First-principles data

monoclinic ordered BaGeAs0.5P1.5 in C2, -0.8% strain applied along the [001] axis / HSE06 / volume per atom 26.4 Å3/atom
PdAu in Imma / PBEsol / volume per atom 15.7 Å3/atom
monoclinic zirconium molybdenum tungsten oxide (ZrMoWO8) in Cm, P = 6 GPa / PBEsol / volume per atom 12.6 Å3/atom
hexagonal Laves phase Mn2Co3Ge in P63/mmc, -1.5% biaxial strain in the (11-20) plane / PET-OMat-S (machine-learned potential) / volume per atom 12.4 Å3/atom
cubic Fe4PtPd intermetallic in F-43m, parallel magnetic moments / AM05 / volume per atom 12.3 Å3/atom
C5H4N2O3S2 in P-1, at 4 GPa / MACE-MPA-0+D3(BJ) (machine-learned potential) (remark: doubtful: it relaxed to a cell whose proportions differ from the given one's by over 8%) / volume per atom 10.0 Å3/atom [measured: C5H4N2O3S2 (P-1) at ambient pressure: volume 11.38 Å³/atom (293 K, diffraction)]
monoclinic strontium tin hydride (Sr2SnH8) in C2/m / MACE-MPA-0 (machine-learned potential) / volume per atom 14.9 Å3/atom
Ta7Mo in I4/mmm, +1.5% biaxial strain in the (001) plane / PBEsol / volume per atom 17.5 Å3/atom
orthorhombic barium niobium oxide (BaNb2O6) in Pmma, +1.2% (001) biaxial strain / r2SCAN / volume per atom 14.3 Å3/atom [measured: unstrained BaNb2O6 (P21/c): volume 13.86 Å³/atom (diffraction)]
tetragonal ordered MnIr2In0.5Al0.5 in P4/mmm / rVV10 / volume per atom 15.1 Å3/atom
tetragonal MnAu9Co2 intermetallic in P4/mmm / PBEsol / volume per atom 15.9 Å3/atom
trigonal GeSi5 in P-3m1 / AM05 / volume per atom 20.5 Å3/atom
orthorhombic Ge2N2O in Imm2 / r²SCAN+rVV10 / volume per atom 13.6 Å3/atom [measured: Ge2N2O (Cmc21): volume 13.68 Å³/atom (diffraction)]
rhombohedral SiAl2C in R-3m / r2SCAN / volume per atom 14.2 Å3/atom
ZrNb3O6 in R-3 / MACE-MPA-0 (machine-learned potential) / volume per atom 14.5 Å3/atom
orthorhombic nickel vanadium germanide (Ni4V2Ge5) in Ibam, -1% strain applied along the [100] axis / r2SCAN / volume per atom 13.6 Å3/atom
monoclinic SbP3Se6 in P21/m / PET-OMat-S+D3(BJ) (machine-learned potential) / volume per atom 23.3 Å3/atom
Na2Nb2Se3O in P3m1 / HSE06 / volume per atom 17.6 Å3/atom
tetragonal CrW2CN2 in I4/mmm / PBEsol / volume per atom 9.6 Å3/atom
Ge8Bi2AsP3 in Pm / LDA / volume per atom 19.8 Å3/atom
orthorhombic O in Pnnm / rev-vdW-DF2 / volume per atom 12.4 Å3/atom
Ag3POSe3 in Cm / optB88-vdW / volume per atom 23.2 Å3/atom
tetragonal Cu2HgSiSe4 in I-42m / HSE06 / volume per atom 22.8 Å3/atom
orthorhombic C2H3P in Cmc21 / vdW-DF3-opt2 / volume per atom 12.7 Å3/atom